GaNbTiC [P-6m2] | rMS-RPBEl | E_f: -0.74 eV atom⁻¹
GaInNi4Ti6 [I4/mmm] | HSE | E_f: -0.30 eV atom⁻¹
Al7PSb6 [I-4m2] | LDA | E_f: -0.17 eV atom⁻¹
TlPd7 [I4/mmm] | r2SCAN+SOC | E_f: -0.12 eV atom⁻¹
chalcostibite copper antimony disulfide | PBEsol+D3(BJ) (remark: doubtful: it includes the strain energy of another functional's geometry) | E_f: -0.32 eV atom⁻¹ [measured: formation enthalpy = -126.9 kJ/mol (powder, 298 K, EMF with a Cu+ solid electrolyte)]
ScIn2AlO6 [C2/m] | r²SCAN | E_f: -2.60 eV atom⁻¹
Al2InScN4 [P-4m2] | PET-OMat-S (machine-learned potential) | E_f: -1.05 eV atom⁻¹
ZnNa3F6 [R3] | GGA-PBEsol | E_f: -2.33 eV atom⁻¹
MgAs2O6 [P-31m] | MS2 (remark: doubtful: it includes the strain energy of another functional's geometry) | E_f: -1.67 eV atom⁻¹
AlInSe2 [Cm] | rSCAN (remark: doubtful: it includes the strain energy of another functional's geometry) | E_f: -0.79 eV atom⁻¹
Cs2BrClF4 [P2/m] | r2SCAN+D3(BJ)-ATM | E_f: -1.93 eV atom⁻¹
SnNaN [P63mc] | TM (remark: doubtful: it includes the strain energy of another functional's geometry) | E_f: -0.21 eV atom⁻¹
In2AlAs2Sb [P3m1] | LDA (remark: doubtful: it includes the strain energy of another functional's geometry) | E_f: -0.17 eV atom⁻¹
Sn3Ge3S2Te4 [Cm] | GGA-PBEsol | E_f: -0.23 eV atom⁻¹
MgCa5 [P4/mmm] | PET-OMat-S (machine-learned potential) | E_f: -0.02 eV atom⁻¹
MgMnCu4Si2S8 [Pm] | PET-OMat-S (machine-learned potential) | E_f: -0.62 eV atom⁻¹
AlVHf [P4/nmm] | PET-OMat-S (machine-learned potential) | E_f: -0.19 eV atom⁻¹
Cu2TiCl6 [R3] | HSE06+D3(BJ) | E_f: -1.22 eV atom⁻¹
Cu5Mg [P6/mmm] | SevenNet-0 (machine-learned potential) | E_f: -0.02 eV atom⁻¹
TiCu3LiS4 [P-43m] | rev-vdW-DF2 | E_f: -0.93 eV atom⁻¹
PtRhMo4Nb2 [Pmmm] | PET-OMat-S (machine-learned potential) | E_f: -0.15 eV atom⁻¹
SnCd2Mg [P4/mmm] | rev-vdW-DF2 (remark: doubtful: it includes the strain energy of another functional's geometry) | E_f: -0.02 eV atom⁻¹
YLa3C8 [Immm] | HSE | E_f: -0.24 eV atom⁻¹
MgRuY2 [P4/mmm] | OFR2 | E_f: -0.27 eV atom⁻¹
AuCa2Sr [P4mm] | r²SCAN | E_f: -0.41 eV atom⁻¹
Ga3Al3P4As2 [P3m1] | MS2 (remark: doubtful: it includes the strain energy of another functional's geometry) | E_f: -0.53 eV atom⁻¹
AlIn2Sb3 [Cm] | vdW-DF3-opt1 | E_f: 0.01 eV atom⁻¹
LiYTe2 [P4/mmm] | PET-OMat-S (machine-learned potential) | E_f: -1.24 eV atom⁻¹
SnAu7 [Fm-3m] | PET-MAD-S 1.6 (machine-learned potential) | E_f: 0.02 eV atom⁻¹
Ga2RhIn3 [Immm] | HSE | E_f: -0.24 eV atom⁻¹
In6GaSb2As5 [R3m] | r²SCAN | E_f: -0.31 eV atom⁻¹
VRb2Br4I2 [C2/m] | GGA-PBEsol | E_f: -1.29 eV atom⁻¹